Calculated properties

formula, space group, case, functional, remark, result, experiment
HfTiO4, P21/m, "Pd substituting for Ti, 1 in 4", DFT-PBEsol, -, lattice constant a 6.061 Å; b-axis length 3.904 Å; c 9.398 Å; average nearest-neighbor distance at the 5-coordinate dopant site 1.949 Å; ΔV/V (per-atom volumes) 0.942 %, -
AlInS₃, "Cc, No. 9", -, DFT-PBEsol, doubtful, direction-averaged hole mass mh (harmonic mean) 0.879 m_0, -
bcc indium, -, -, DFT (r2SCAN), -, calculated band gap 0.00 eV, "In (phase not stated): band gap 0 eV (a metal, no gap)"
high-pressure rhombohedral ClKO₃, -, "neutral vacant O site (Va_O), 45-site supercell", r2SCAN+D3(BJ), -, calculated maximum gap around the Fermi energy 3.896 eV; calculated HOMO-LUMO gap 3.896 eV, undoped ClKO3 (P21/m): band gap 8.0 eV (reflection and photoemission yield spectra)
rock-salt titanium nitride, "Fm-3m, No. 225", -, DFT-PBEsol, -, lattice constant a 4.204 Å; theoretical density 5.531 g/cm^3; mean nearest-neighbour distance 2.102 Å; min. internuclear distance 2.102 Å, "a = 4.23 Å, density 5.4 g/cm³ (cubic, 293 K)"
GaInO₁₈P₆, "P1, No. 1", -, r2SCAN+D3(BJ), doubtful: it includes the strain energy of another functional's geometry, formation energy referenced to the Cc phases of InP₃O₉ and GaP₃O₉ 0.521 meV atom⁻¹, -
ScAlN2, P3m1, "(11-20) surface, 10.0 Å film", DFT-PBE, -, calculated band gap 2.19 eV, -
GaInN₂(11-20) slab, "R3m, No. 160", d_slab = 6.8 Å, DFT (r2SCAN), -, calculated Eg^dir 1.238 eV, "In0.5Ga0.5N (alloy, wurtzite, P63mc): band gap 1.75 eV (film, 295 K, optical absorption)"
Ni₃Sn₄(001) slab, "C2/m, No. 12", d_slab = 10.0 Å, DFT-PBEsol, -, mean nearest-neighbour distance 2.537 Å; slab thickness d between the centres of the outermost atoms 8.123 Å; min. internuclear distance 2.465 Å, -
C₃Ta₃Ti(11-20) slab, "R3m, No. 160", d_slab = 6.1 Å, DFT-PBE, doubtful: it includes the strain energy of another functional's geometry, surface energy 3.57 J/m2, -
Al₂CoMn(110) slab, "P4/mmm, No. 123", d_slab = 4.0 Å, DFT-PBEsol, -, WF 4.70 eV, -
AlBN₂, -, two-dimensional structure, DFT-PBEsol, -, VBM depth below vacuum 5.32 eV, -